wurtzite InSb (P63mc) / DFT-PBEsol (remark: doubtful) / shear modulus (Hill average) 18.81 GPa / Young's modulus (Hill average) 49.21 GPa / elastic constant C11 69.18 GPa / elastic constant C12 34.97 GPa / elastic constant C13 22.81 GPa / elastic constant C33 84.75 GPa; vs measured: InSb (F-43m): shear modulus = 22.1 GPa (isotropic average of measured elastic constants); InSb (zincblende, F-43m): Young's modulus = 61.9 GPa (isotropic polycrystal average)